{"formula": "rock-salt PbSe", "case": "uniaxial [110] strain of +2%", "xc": "GW (G0W0@PBEsol)", "calculated direct band gap [eV]": 0.703, "experiment": "unstrained PbSe (rocksalt, Fm-3m): smallest direct gap 0.29 eV (300 K, direct)"}
{"formula": "SnCd₂MgO₄", "sg": "Amm2, no. 38", "xc": "PBEsol+D3", "calculated direct band gap [eV]": 0.789}
{"formula": "cristobalite-type AlPO₄", "sg": "I4̄, no. 82", "xc": "LDA", "calculated direct band gap [eV]": 5.719}
{"formula": "SiSn", "sg": "Cm", "xc": "r2SCAN+rVV10", "remark": "doubtful: the gap is so narrow that the bands may be crossed or inverted", "calculated direct band gap [eV]": 0.134}
{"formula": "AlN", "case": "+0.5% biaxial strain parallel to (101̄0)", "xc": "B3LYP", "calculated direct band gap [eV]": 5.962, "experiment": "unstrained AlN (P63mc): band gap 6.1 eV"}
{"formula": "BN", "sg": "P6₃/mmc, no. 194", "case": "NiAs-type starting geometry", "xc": "GW (G0W0@PBE)", "calculated direct band gap [eV]": 5.796, "experiment": "BN (hexagonal (h-BN), P63/mmc): smallest direct gap 6.4 eV (film, 300 K, photocurrent spectroscopy)"}
{"formula": "PtHfS₂Se₂", "case": "isolated sheet", "xc": "HSE03", "calculated direct band gap [eV]": 1.497}
{"formula": "MnCaO₂", "sg": "I4₁/amd, no. 141", "xc": "BLYP", "calculated direct band gap [eV]": 1.353}
{"formula": "10H-ZnS", "case": "biaxially strained by +3% in the (101̄0) plane, cell otherwise fixed", "xc": "r2SCAN", "calculated direct band gap [eV]": 2.221, "experiment": "unstrained ZnS (β, F-43m): band gap 3.66 eV"}
{"formula": "NiAs₂", "sg": "C2/c, no. 15", "case": "uniaxial [001] strain of +3%", "xc": "PBEsol", "remark": "doubtful: the gap is so narrow that the bands may be crossed or inverted", "calculated direct band gap [eV]": 0.190, "experiment": "unstrained NiAs2 (β, rammelsbergite, marcasite type, Pnnm): band gap 0.05 eV (ceramic, thermal gap, approximate, from data at 400-500 K, resistivity vs temperature)"}
{"formula": "La₂SSe₂", "sg": "P6̄m2, no. 187", "case": "biaxially strained by -1.5% in the (101̄0) plane, cell otherwise fixed", "xc": "HSE06@PBE", "calculated direct band gap [eV]": 2.577}
{"formula": "SrH₂", "sg": "Fm3̄m, no. 225", "xc": "GW (G0W0@PBE)", "calculated direct band gap [eV]": 4.917}